Calculated properties

compound & space group & system & experimental value & functional & result \\
\hline
W$_3$CoB$_3$ & #63 & - & a = 3.173, b = 8.422, c = 10.728 Å (on the paper's own axes) & DFT (r2SCAN) & lattice parameter along the a axis 3.167 Å; lattice constant b 8.412 Å; lattice constant c 10.73 Å \\
epsilon-titanium monoxide & - & rhodium-for-titanium substitution (Rh$_{\mathrm{Ti}}$) (3-fold site), substituted fraction x = 1/18 & - & DFT (r2SCAN) & lattice parameter along the a axis 4.980 Å; lattice constant c 2.880 Å; mean dopant–neighbour distance over the 3 closest atoms 2.179 Å; ΔV/V (per-atom volumes) 0.522 % \\
Cs$_2$ZnF$_5$ & #123 & - & - & DFT (r2SCAN) & lattice parameter along the a axis 6.427 Å; lattice constant c 4.135 Å \\
Pd16TaIn15 & Fm-3m & - & - & DFT (r2SCAN) & lattice parameter along the a axis 13.07 Å \\